Computed values

BiSn₃Te₄(101̄0) surface [R3̄m, no. 166], 5.3 Å thick layer; DFT (PBEsol); WF: 3.93 eV
LaRuGe [P4/nmm], (100) surface, 17.2 Å film; HSE06 hybrid DFT; electronic DOS in a window of about ±0.2 eV centered on the Fermi energy: 0.557 states/eV per atom
FeCo3Ga2 [P4/mmm], (110) surface, 4.0 Å film; DFT (PBEsol); mean nearest-neighbour distance: 2.383 Å; film thickness (nucleus to nucleus): 2.564 Å; minimum distance between any two atoms: 2.309 Å
wolframite-type MgMoO₄, Hf(Mg), site fraction 1/4; r²SCAN+D3(BJ); total spin magnetic moment of the cell: 2 Bohr magnetons; highest spin magnetic moment among all atomic sites: 0.520 Bohr magnetons
NbW2Mo [Fm-3m], (110) surface, 6.7 Å film; HSEsol+SOC; WF: 4.87 eV
2H β-GaSe, Ta(Se), site fraction 1/16; r²SCAN+D3(BJ); calculated energy of the lowest unoccupied state relative to the highest occupied state: 0.148 eV
O₆Ta₂V [C2/m, no. 12], neutral Vac(V), 36 atoms per supercell; r2SCAN meta-GGA; highest spin magnetic moment among all atomic sites: 2.263 Bohr magnetons
MgTe [R3̄m, no. 166]; r²SCAN+D3(BJ); V/N: 32.9 Å³/atom [experiment: MgTe (P63mc): volume 33.00 Å³/atom (diffraction)]